Computed values

RPBE run on GaAlAs2 (P3m1) finished: calculated Eg = 0.6 eV
MS2 run on MgMn4O8 (R-3m) finished: net magnetic moment μ = 0.8 μB/atom
MACE-MPA-0 (machine-learned potential) run on Zr₃MoN₄ (Cmmm), pressurized to 3 GPa finished: cell volume per atom = 12 Å^3/atom
r²SCAN run on Zr2TiGeO8 (Cm), +3% biaxial strain in the (100) plane finished: ⟨σ∥⟩ (tension positive) = 5.619 GPa
HSE06@PBE run on ordered Ga₀.₅Al₁.₅O₃ (Pm) finished: calculated Eg = 5.1 eV [experimental value: Ga0.5Al1.5O3 (alloy, R-3c): band gap = 7.88 eV (film, XPS energy-loss onset)]
LDA run on ordered W₀.₂₅Mo₀.₇₅C (P6₃/mmc), +1.2% (0001) biaxial strain finished: cell volume per atom = 10 Å^3/atom
PBEsol run on VOCl, freestanding sheet finished: vacuum work function = 5.2 eV
r²SCAN run on ordered Ta₀.₅Nb₀.₅N (P6̄m2) finished: cell volume per atom = 11 Å^3/atom
WC run on cubic CaTiO₃ (remark: doubtful) finished: directionally averaged hole effective mass (harmonic mean) = 1.108 m_e
PBEsol run on PdBi (P63/mmc) finished: electronic density of states near the Fermi level (within about 0.2 eV) = 0.524 states/eV per atom
PBEsol run on Ga₂AlN₃ (Cm) (remark: doubtful: it includes the strain energy of another functional's geometry) finished: formation energy from the elements = -0.8 eV atom⁻¹
LDA run on BaSrNb₂O₆ (Fm3̄m), +1% (001) biaxial strain finished: cell volume per atom = 13 Å^3/atom